Crystal & Space group & System & Theory & Remark & Mean atomic volume [Å³/atom] & experiment \\
\hline
InAl2NAs2 & P3m1 & +3% biaxial strain in the (0001) plane & SCAN0 & - & 20 & - \\
monoclinic BaO₆SrZn₄ & C2/m & - & DFT-LDA & - & 12 & - \\
NbRh2Al3 & P4/mmm & - & hybrid DFT (HSE06) & - & 14 & - \\
trigonal ordered Ge₀.₁₂₅Si₀.₈₇₅ & P3m1 & ε_biax = -0.5% in the (10-10) plane & DFT (PBEsol) & - & 20 & - \\
orthorhombic AuCa₂P₂Pd & Amm2 & - & PET-OMat-S (machine-learned potential) & - & 21 & - \\
tetragonal Au₃MgTi₂ & P4/mmm & - & DFT (r2SCAN) & - & 17 & - \\
tetragonal CdLi₂Se₄Si & I-4 & ε_[100] = -0.8%, uniaxial & hybrid DFT (HSE06) & - & 24 & - \\
VNb2N3 & Cm & - & PET-OMAD-S (machine-learned potential) & - & 10 & - \\
tetragonal AuTa & P4/nmm & ε_[100] = -1.2%, uniaxial & DFT (PBEsol) & - & 17 & - \\
ZrAuAl & P-6m2 & - & DFT (r2SCAN) & - & 18 & - \\
rhombohedral AgCl₅K₄ & R-3m & - & DFT (PBEsol) & - & 28 & - \\
zinc-blende gallium antimonide & F-43m & - & r²SCAN+rVV10 & - & 29 & - \\
L12 Ni3Fe & Pm-3m & -2% uniaxial strain along [110] & DFT-LDA & - & 10 & unstrained Ni3Fe (Pm-3m): volume 11.14 Å³/atom (diffraction) \\
La2Co3Ni & R-3m & - & DFT (r2SCAN) & doubtful: it relaxed to a cell whose proportions differ from the given one's by over 8% & 17 & - \\
rhombohedral Bi₂LaY & R-3m & - & HSE12 & - & 34 & - \\
ZrPtSn & F-43m & -1.5% uniaxial strain along [001] & DFT (PBEsol) & - & 21 & - \\